Computed values

double perovskite Ba₂CdTeO₆(110) surface, 5.9 Å thick layer / HSE06 hybrid DFT / computed minimum direct energy gap: 2.448 eV [experiment: bulk Ba2CdTeO6 (I4/m): band gap = 3.3 eV (powder, diffuse reflectance)]
Co₅Te₆ [#148] / PBEsol+DMFT / largest local d moment surviving at long times in the paramagnet: 0.345 Bohr magnetons / largest instantaneous d-shell moment m_inst: 1.409 Bohr magnetons / effective mass enhancement: 1.502
AuCrTe₂(112̄0) surface [#166], 3.9 Å thick layer / HSE06 hybrid DFT / near-Fermi-level density of states (DOS, window half-width ≈ 0.2 eV): 0.195 states/eV per atom / spin polarization near the Fermi level: 100 % / largest atomic spin magnetic moment: 3.594 Bohr magnetons
Ti₄AuGaC₂(112̄0) surface [#187], 6.1 Å thick layer / r2SCAN meta-GGA / γ_surf: 2.25 J/m^2
Y₅CN₄(112̄0) surface [#166], 3.4 Å thick layer / r2SCAN meta-GGA / near-Fermi-level density of states (DOS, window half-width ≈ 0.2 eV): 0.174 states/eV per atom
Hf₃TiSe₄Te₄ [#156] / HSE06+D3(BJ) / near-Fermi-level density of states (DOS, window half-width ≈ 0.4 eV): 0.212 states/eV per atom
Ta₄WSe₁₀, substitutional Bi impurity at the Ta site (site 4 of 4) in a sheet, substitution level 1/8 / r2SCAN+SOC / near-Fermi-level density of states (DOS, window half-width ≈ 0.4 eV): 0.384 states/eV per atom
ScGeTe₃, ultrathin sheet / N12 / work function Φ: 5.00 eV
Mg₂Cd₃Se₂Te₃ [#44] / SevenNet-0 (machine-learned potential) / mean atomic volume: 32.7 Å³ per atom
TiRuSi [#62], substitutional Hf impurity at the Ti site, substitution level 1/8 / HSE06 hybrid DFT / substitutional energy: -0.12 eV
RbKPtTe2 [Imm2] / DFT (PBEsol) (remark: doubtful) / m_e*: 0.40 m0
Ga₂Ge₂O₇ [#12], substitutional Al impurity at the Ge site, substitution level 1/6 / DFT (PBEsol) (remark: doubtful: the cell isn't fully relaxed) / net μ_spin per cell: 1 Bohr magnetons / largest atomic spin magnetic moment: 0.371 Bohr magnetons
ScAl₂N₃ [#156], neutral Al vacancy (site 1 of 4), 48 atoms per supercell / DFT-LDA / net μ_spin per cell: 1 Bohr magnetons / largest atomic spin magnetic moment: 0.267 Bohr magnetons
B₄PAs₂Sb(112̄0) surface [#160], 3.4 Å thick layer / HISS+SOC (remark: doubtful: it includes the strain energy of another functional's geometry) / γ_surf: 1.09 J/m^2
Chevrel-phase Mo₆BiSe₈, substitutional Br impurity at the Se site (4-fold site), substitution level 1/16 / DFT-LDA (remark: doubtful: it includes the strain energy of another functional's geometry) / substitutional energy: 0.09 eV
Ba₅Sr₂Au₂ [#164] / MACE-MPA-0 (machine-learned potential) / frequency of the lowest Γ-point optical mode (negative values denote imaginary frequencies): 13.52 1/cm
Ca2Pd6Ga [C2/m], In substituting for Pd (11-fold site), 1 in 24 / r2SCAN+SOC / near-Fermi-level density of states (DOS, window half-width ≈ 0.4 eV): 0.326 states/eV per atom
Y₃Sc₇(010) surface [#12], 9.4 Å thick layer / r2SCAN meta-GGA / near-Fermi-level density of states (DOS, window half-width ≈ 0.2 eV): 2.426 states/eV per atom
Cu₃Al [#71] / HSE06 hybrid DFT / near-Fermi-level density of states (DOS, window half-width ≈ 0.4 eV): 0.213 states/eV per atom
Sc₄FeCoSi₂Ge₂ [#8] / HSE12s / near-Fermi-level density of states (DOS, window half-width ≈ 0.4 eV): 0.423 states/eV per atom / mixing enthalpy with respect to C2/m Sc₂FeSiGe and C2/m Sc₂CoSiGe: -3.929 meV atom⁻¹
PdZrAs₂(100) surface [#129], 13.5 Å thick layer / r2SCAN meta-GGA / mean NN distance: 2.615 angstrom / geometric slab thickness excluding atomic radii: 12.00 angstrom / separation of the closest pair of atoms: 2.454 angstrom
Ga₃PAs₂ [#156] / DFT-LDA / computed width of the largest electronic gap close to E_F: 0.766 eV / computed electronic gap between occupied and empty levels: 0.766 eV
CaFe4Sb12 [Im-3], Cd substituting for Sb, 1 in 24 / DFT-LDA / near-Fermi-level density of states (DOS, window half-width ≈ 0.4 eV): 0.802 states/eV per atom
ordered Cu₃In₀.₅Ga₀.₅ [#187], neutral Ga on the Cu site (site 2 of 2), 24 atoms per supercell / HISS / near-Fermi-level density of states (DOS, window half-width ≈ 0.4 eV): 0.227 states/eV per atom